Computed values

## Ni3OsIr2Pt2 [P4mm]
DFT-r2SCAN results
formation energy per atom: -0.02 eV per atom

## pirquitasite (AZTS) [I-4, #82]
DFT-r2SCAN results
formation energy per atom: -0.50 eV per atom

## monoclinic Ga2RuAc [P21/m, #11]
DFT-r2SCAN results
formation energy per atom: -0.54 eV per atom

## cubic Th3BaCN3 [Pm-3m, #221]
DFT-PBE results
formation energy per atom: -0.84 eV per atom

## trigonal Th2Na3KP4 [P-3m1, #164]
r2SCAN+rVV10 results
formation energy per atom: -0.98 eV per atom

## CuScS2 [P2/m]
r2SCAN+rVV10 results
formation energy per atom: -1.50 eV per atom

## takedaite (tricalcium diborate)
DFT-r2SCAN results
formation energy per atom: -3.15 eV per atom
lab value: formation enthalpy -3.2309 eV/atom (298 K)

## K2PtCl6-type rubidium hexachlorotellurate(IV)
r2SCAN+rVV10 results
formation energy per atom: -1.56 eV per atom
lab value: formation enthalpy -1237 kJ/mol (single crystal, 298 K)

## monoclinic Na8O10P2 [C2/m, #12]
DFT-r2SCAN results
formation energy per atom: -2.09 eV per atom

## trigonal SnAlBaH [P3m1, #156]
r2SCAN+rVV10 results
formation energy per atom: -0.64 eV per atom

## TaBO4 [I41/amd]
DFT-r2SCAN results
formation energy per atom: -2.93 eV per atom

## CaCu5 [P6/mmm]
DFT-r2SCAN results
formation energy per atom: -0.12 eV per atom

## orthorhombic PtPdCs2 [Amm2, #38]
r2SCAN+rVV10 results
formation energy per atom: 0.01 eV per atom

## antiperovskite La3AlN [Pm-3m]
r2SCAN+rVV10 results
formation energy per atom: -0.91 eV per atom

## orthorhombic yttrium sesquisulfide [Pnma, #62]
r2SCAN+rVV10 results
formation energy per atom: -2.43 eV per atom
lab value: Y2S3 (P21/m): formation enthalpy -2.446 eV/atom (298 K)

## HfTiO4 [Cmm2]
DFT-r2SCAN results
formation energy per atom: -3.54 eV per atom
lab value: HfTiO4 (orthorhombic alpha-PbO2 type, disordered, Pbcn): formation enthalpy -2034 kJ/mol (powder, 298 K, oxide-melt solution calorimetry with tabulated oxide enthalpies)

## trigonal Gd2CI2 [P-3m1, #164]
r2SCAN+rVV10 results
formation energy per atom: -1.13 eV per atom

## cubic La2BaO4 [Fd-3m, #227]
DFT-r2SCAN results
formation energy per atom: -3.41 eV per atom

## tetragonal ZrGeTe [P4/nmm, #129], nonmagnetic calculation
r2SCAN+rVV10 results
formation energy per atom: -0.92 eV per atom

## ThSe [Fm-3m]
r2SCAN+rVV10 results
formation energy per atom: -1.74 eV per atom

## SrRh2 [Fd-3m]
DFT-PBE results
formation energy per atom: -0.24 eV per atom

## tetragonal Ni2La2Si [I4/mmm, #139]
DFT-r2SCAN results
formation energy per atom: -0.21 eV per atom

## SrPd3 [Pm-3m]
DFT-PBE results
formation energy per atom: -0.35 eV per atom

## monoclinic Cd3HgLi8Cl16 [Pm, #6]
r2SCAN+rVV10 results
formation energy per atom: -1.73 eV per atom

## tetragonal AuSmSb2 [P4/nmm, #129]
r2SCAN+rVV10 results
formation energy per atom: -0.79 eV per atom

## tetragonal ZnCu2Ni [P4/mmm, #123]
DFT-PBE results
formation energy per atom: -0.12 eV per atom

## orthorhombic BeZnK4O4 [I222, #23]
DFT-r2SCAN results
formation energy per atom: -1.70 eV per atom

## monoclinic TlAsO2 [C2/c, #15]
r2SCAN+rVV10 results
formation energy per atom: -1.10 eV per atom

## monoclinic SnCu2O3 [C2/m, #12]
DFT-r2SCAN results
formation energy per atom: -1.07 eV per atom

## M-samarium orthotantalate
DFT-r2SCAN results
formation energy per atom: -3.53 eV per atom

## trigonal InBaGeH [P3m1, #156]
r2SCAN+rVV10 results
formation energy per atom: -0.55 eV per atom

## monoclinic AlSrSiN3 [Cc, #9]
r2SCAN+rVV10 results
formation energy per atom: -1.53 eV per atom